Computed values

Crystal; Symmetry; Case; Theory; Remark; Volume [Å³/atom]; lab value
TiWN2; R-3m, no. 166; at p = 1.5 GPa; r2SCAN+rVV10; -; 9.7; -
wurtzite gallium mononitride; P63mc, no. 186; under biaxial strain of -1% in the (0001) plane; AM05; -; 11.3; unstrained GaN (P63mc): volume 11.52 Å³/atom (diffraction)
Ge5Si7; P3m1, no. 156; -2% [1-100] uniaxial strain; PBEsol; -; 21.0; -
alpha-NaVO2; -; under biaxial strain of -1.5% in the (001) plane; PBEsol; not the ground state; 10.0; -
FeBi; Cmcm, no. 63; -; PBEsol; not the ground state; 19.3; -
In2NP; P-6m2; -; LDA; -; 20.3; -
La2GaAlS6; C2/m, no. 12; -; PBE; -; 21.5; -
cubic perovskite lead metastannate; -; -; PBE; -; 13.9; PbSnO3 (Fd-3m): volume 15.39 Å³/atom (diffraction)
Tl2WCl6; Fm-3m, no. 225; -; r²SCAN; -; 26.5; -
SnSi3C4; P-43m, no. 215; -; GFN1-xTB (tight binding); -; 11.7; -
calcite-type gallium orthoborate; -; -; PET-MAD-S 1.6 (machine-learned potential); -; 8.6; volume 8.53 Å³/atom (100 K, diffraction)
calcite-type zinc(II) carbonate; -; +1% [1-100] uniaxial strain; PBEsol; -; 9.3; unstrained ZnCO3 (R-3c): volume 9.39 Å³/atom (diffraction)
fluorite-type tin(IV) oxide; -; -; WC; -; 11.3; SnO2 (P42/mnm): volume 11.92 Å³/atom (diffraction)
Li4InVO6; Cm; +0.5% biaxial strain in the (001) plane; PET-OMat-S (machine-learned potential); -; 12.1; -
Ba2LaAg5O6; C2/m, no. 12; -; PBEsol; -; 16.7; -
Zn2CdS3; Cmc21, no. 36; -; r²SCAN; -; 21.3; -
Sr2HfGeO6; Fm-3m; -; r2SCAN+D3(BJ)-ATM; -; 12.2; -
elemental sodium; Im-3m, no. 229; -; SevenNet-0 (machine-learned potential); -; 37.2; volume 39.49 Å³/atom (293 K, diffraction)
GeGaSbSe4; I-4m2, no. 119; -; rev-vdW-DF2; -; 25.4; -
Si2CGe; R3m; -; PBE; -; 15.4; -
Li2AuGe; F-43m, no. 216; -; PET-MAD-S 1.6 (machine-learned potential); -; 14.7; volume 14.68 Å³/atom (diffraction)
Sn4S2SeTe; C2/m, no. 12; under biaxial strain of -0.5% in the (100) plane; optB88-vdW; -; 27.4; -
zinc-blende ZnS; F-43m; +0.75% uniaxial strain along [111]; PBE+D3(BJ); -; 19.4; unstrained ZnS (F-43m): volume 19.78 Å³/atom (diffraction)
vacancy-ordered double perovskite caesium hexachloroplumbate(IV); -; at p = 3 GPa; PBE; -; 28.9; Cs2PbCl6 (Fm-3m) at ambient pressure: volume 31.39 Å³/atom (diffraction)